| Crystal | Symmetry | Case | measured | Method | Remark | Result |
|---|---|---|---|---|---|---|
| RbLiMg₃O₄ | Cm, monoclinic | on the lattice of RbLiCd3O4 | - | HSE06 | without LO-TO splitting | highest-frequency Γ mode without LO–TO splitting 535 cm-1 |
| HfRuNiZn | Pmmm, orthorhombic | - | - | PET-OMat-S (machine-learned potential) | - | cell volume per atom 14.6 Å³/atom |
| ZrRu₂TaN₄ | P2/m, monoclinic | - | - | PBEsol | - | Debye temperature from elastic constants 578.8 K |
| Ca₂Pd₃Si | R-3m, rhombohedral | - | - | HSE06 | - | bulk modulus B_0 97 GPa |
| CuAu-ordered CuInS2 | P-4m2 | - | CuInS2 (I-42d): volume 21.04 Å³/atom (diffraction) | SOGGA | - | cell volume per atom 20.5 Å³/atom |
| TiIr | P4/mmm | - | - | PBEsol | - | average DOS within approximately ±0.2 eV of the Fermi level 0.992 states/eV per atom; average band velocity magnitude at E_F 4.266 10⁵ m/s; Drude plasma energy ħω_p averaged over directions 6.360 eV; ħω_p,ab 5.896 eV; unscreened plasma frequency along c 7.197 eV; ρ × λ (directional average) 6.196 10⁻¹⁶ Ω m² |
| CaSb₂SnO₆ | R3, rhombohedral | - | - | r2SCAN | doubtful | lowest optical-branch frequency at the BZ center (negative for an imaginary mode) 36.05 cm-1; ε_∞ (isotropic average) 3.765; direction-averaged n(0) 1.940; birefringence n_∥ − n_⊥ relative to the optic axis -0.059 |
| MgCdZn₂S₄ | Amm2, orthorhombic | - | - | PET-OMAD-S (machine-learned potential) | without LO-TO splitting | highest-frequency Γ mode without LO–TO splitting 363 cm-1 |
| AuIn | I4₁/amd, tetragonal | - | AuIn (phase not stated): band gap 0 eV (a metal, no gap) | LDA | - | calculated E_gap 0.00 eV |
| Ru₂CuNi | P4mm, tetragonal | - | - | r2SCAN | - | volumetric mass density 10.88 g cm⁻³; average nearest-neighbour interatomic distance 2.533 Å; cell parameter a 2.647 Å; c 7.061 Å; ⟨d_NN⟩ (Cu site, 12-fold coordination) 2.590 Å |
| VCrPt4 | Pmmm | -1.5% uniaxial strain along [010] | - | r2SCAN | doubtful | longest Pt bond length in the first coordination shell 2.891 Å; strain averaged over the two transverse directions 0.605 % |
| Be₂Zn₂TeSe₃ | C2, monoclinic | - | - | PBEsol+D3 | - | hole effective mass (harmonic mean over directions) 0.288 m₀ |
| MgAgAs-type TiPtGe | - | -1.5% biaxial strain in the (110) plane | - | TPSS | - | calculated E_gap 0.83 eV |
| Au₃AsTe₄ | I-42m, tetragonal | +2.25% biaxial strain in the (001) plane, other dimensions held | - | PBEsol | - | calculated E_gap 0.00 eV |
| Mg₄VPAs₆ | Cm, monoclinic | - | - | HSE06 | - | calculated direct gap E_g,dir 0.716 eV |
| GaPSSe₃ | P1, triclinic | +0.5% biaxial strain in the (001) plane | - | PBEsol | - | lowest optical-branch frequency at the BZ center (negative for an imaginary mode) 52.94 cm-1; ε_∞ (isotropic average) 7.375; direction-averaged n(0) 2.716 |
| In₂GeTe | I-42d, tetragonal | - | - | PET-MAD-S 1.6 (machine-learned potential) | - | C44 27.33 GPa; VRH Poisson's ratio 0.306; v_L (polycrystal) 3.594 km/s; transverse elastic wave velocity in the polycrystal 1.899 km/s; Debye temperature from elastic constants 198.2 K |
| Sc₂YN₃ | P2₁/m, monoclinic | - | - | HSE06 | doubtful: it includes the strain energy of another functional's geometry | E_f -2.00 eV atom⁻¹ |
| IrPt₄ | I4/m, tetragonal | +2% uniaxial strain along [110], other dimensions held | - | MACE-MPA-0 (machine-learned potential) | without LO-TO splitting | highest-frequency Γ mode without LO–TO splitting 153 cm-1 |
| Hf₂N₂Se | P6₃/mmc, hexagonal | +1.5% biaxial strain in the (0001) plane | - | PET-OMat-S (machine-learned potential) | - | lowest optical-branch frequency at the BZ center (negative for an imaginary mode) 51.85 cm-1 |
| ScZrRuCu | F-43m | - | - | r2SCAN | - | E_f -0.45 eV atom⁻¹ |
| Sr₂CN₂F₂ | P-3m1, trigonal | - | - | optPBE-vdW | - | electron effective mass 0.61 m₀ |
| Mg₂YNi₂ | I4/mmm, tetragonal | - | - | HISS | - | calculated E_gap 0.00 eV |
| stannite Cu₂ZnGeSe₄ | I-42m, tetragonal | -2.4% uniaxial strain along [100] | unstrained Cu2ZnGeSe4 (I-42m): volume 21.73 Å³/atom (diffraction) | r2SCAN | - | cell volume per atom 21.6 Å³/atom |
| Ga2SeTe2 | Imm2 | +1% biaxial strain in the (001) plane | unstrained Ga2SeTe2 (defect zincblende, vacancies without long-range order, F-43m): band gap 1.27 eV (optical transmission and reflectance) | HSE06 | - | calculated direct gap E_g,dir 1.904 eV |
| marcasite FeTe₂ | Pnnm, orthorhombic | at 1.5 GPa | - | PET-OMAD-S (machine-learned potential) | - | G_VRH 68.48 GPa; VRH Young's modulus 170.0 GPa; VRH Poisson's ratio 0.241; v_L (polycrystal) 4.868 km/s; transverse elastic wave velocity in the polycrystal 2.843 km/s; Debye temperature from elastic constants 344.0 K |
| SrCaPt₃Zn | R3m, rhombohedral | - | - | PBEsol | - | average DOS within approximately ±0.2 eV of the Fermi level 0.288 states/eV per atom |
| Zn₂Mg₂SeTe₃ | R3m, rhombohedral | +2% uniaxial strain along [11-20] | - | r2SCAN | without LO-TO splitting | highest-frequency Γ mode without LO–TO splitting 289 cm-1 |
| Al₃P₂As | Imm2, orthorhombic | - | - | optB88-vdW | doubtful | electron effective mass 0.33 m₀ |
| Zn₄OTe₃ | P-43m, cubic | +3% biaxial strain in the (001) plane | - | vdW-DF3-opt2 | doubtful | average DOS within approximately ±0.2 eV of the Fermi level 0.227 states/eV per atom |
| SiSSe | Ima2, orthorhombic | -1% biaxial strain in the (010) plane | - | r²SCAN+rVV10 | - | cell volume per atom 26.2 Å³/atom |
| hexagonal CrSi₂ | - | -0.5% biaxial strain in the (0001) plane | unstrained CrSi2 (P6222): band gap 0.3 eV (approximate) | MN12-L | - | calculated E_gap 0.92 eV |